Crystal & Symmetry & System & Theory & Calculated band gap [eV] & expt. \\
\hline
ordered Sr0.5Ca0.5YAu2Zn2 & C2/m & - & HSEsol & 0.00 & - \\
GaSb & Pa-3 & - & HSE & 0.00 & GaSb (F-43m): band gap 0.68 eV (300 K) \\
KNa2H3 & Immm & - & RS-DDH+SOC & 5.47 & - \\
ordered SrSe0.8Te0.2 & Immm & at the lattice parameters of Ba5Se4Te & evGW@r2SCAN & 3.81 & - \\
Lu2GeMoO8 & I-4 & - & mBJ & 3.15 & - \\
Ca2LaNbO6 & R3 & - & RS-DDH & 6.02 & - \\
Ta2Ru3In & P4/mmm & - & HISS+SOC & 0.00 & - \\
HfPtCu4 & F-43m & - & sX-LDA & 0.00 & - \\
scheelite-type YVO4 & I41/a & - & DD-r2SCANH & 5.14 & YVO4 (I41/amd): optical gap 3.78 eV (at an unstated temperature, by optical absorption, on a single crystal) \\
Mg2Ga & P-62m & at the lattice parameters of Mg2Si & HSE & 0.00 & - \\
ordered AlP0.25As0.5Sb0.25 & P-4m2 & at the lattice parameters of Ga4PAs2Sb & HSE & 1.66 & - \\
BaCaCdSe3 & Cmcm & at the lattice parameters of BaCaCdS3 & r²SCAN & 2.24 & - \\
ordered Cd0.5Zn0.5Sn0.5Ge0.5Se2 & Pm & - & HSE & 1.01 & - \\
PdPb2 & I4/mcm & - & HSE & 0.00 & band gap 0 eV (a metal, no gap) \\
delta′-Ti2N & I41/amd & +1% biaxial strain in the (001) plane & HSE & 0.00 & - \\
RbFeS2 & C2/c & - & HSE & 2.59 & - \\
MnAu5 & P-62m & applied [0001]–[1-100] shear of +2.25% & HSE & 0.00 & - \\
Ca4Pt2FeNiN2 & I4/mmm & +0.8% biaxial strain in the (001) plane & EV93 & 0.00 & - \\
zircon-type HfSiO4 & - & - & r2SCAN0 & 8.49 & HfSiO4 (amorphous): band gap 6.0 eV \\
LiNbO3-type MgTiO3 & R3c & - & DFT-LDA & 3.36 & MgTiO3 (R-3): band gap 3.7 eV (298 K) \\
Sc3Ru2Tl & P4/mmm & - & r²SCAN & 0.00 & - \\
γ-TiCu & P4/nmm & under biaxial strain of -3% in the (110) plane & r2SCAN-L & 0.00 & - \\
Cu2HgSiS4 & I-42m & - & HSE & 1.58 & - \\
BAl3N2P2 & P3m1 & - & GGA-PBEsol & 0.00 & - \\